Calculated properties

compound  symmetry  system  method  remark  result  experiment
Pb2HfTiO6  P4/mmm  -  DFT (PBE)  -  mean atomic volume 13.5 Å³/atom  -
cubic boron nitride  -  -2.4% biaxial strain in the (001) plane  DFT (PBE)  -  total (electronic + ionic) dielectric constant 6.8  unstrained BN (cubic, F-43m): static permittivity = 7.1 (300 K, IR reflectivity)
YAlN2  P-4m2  -  GW (G₀W₀@PBE)  -  calculated energy gap 1.61 eV  -
ScSbO4  I-4  -  r2SCAN meta-GGA  -  calculated Eg^dir 4.361 eV  -
HfTiO4 (hafnium titanate)  P-4m2  at 6 GPa  DFT (PBEsol)  -  calculated energy gap 2.41 eV  HfTiO4 (orthorhombic, Pbcn): optical gap = 3.42 eV (film, annealed, indirect allowed transition, XPS Hf:Ti 0.38:0.62, optical absorption)
ZrS2 (zirconium(IV) sulfide)  -  isolated sheet, -0.75% uniaxial strain along a shortest lattice vector  WC  without LO-TO splitting  highest-frequency Γ mode without LO–TO splitting 347 1/cm  -
CoPdSi  F-43m  -  DFT (PBEsol)  -  formation enthalpy -0.37 eV atom⁻¹  -
TiS2 (titanium(IV) sulfide)  -  isolated sheet  DFT (PBE)  -  E_vac − E_CBM 5.72 eV  -
In2GaYN4  Pm  -  HSE06@PBE  -  calculated energy gap 1.65 eV  -
FeCoPt2  Pmmm  -  EAM (force field)  -  bulk modulus B0 224 GPa  -
hexagonal diamond Si  P63/mmc  -  PET-OMat-S (machine-learned potential)  -  mean atomic volume 20.4 Å³/atom  Si (Fd-3m): volume = 20.02 Å³/atom (300 K, diffraction)
In5N2Sb3  I-4m2  -  DFT (PBE)  -  DOS near EF (about ±0.2 eV) 0.389 states/eV per atom  -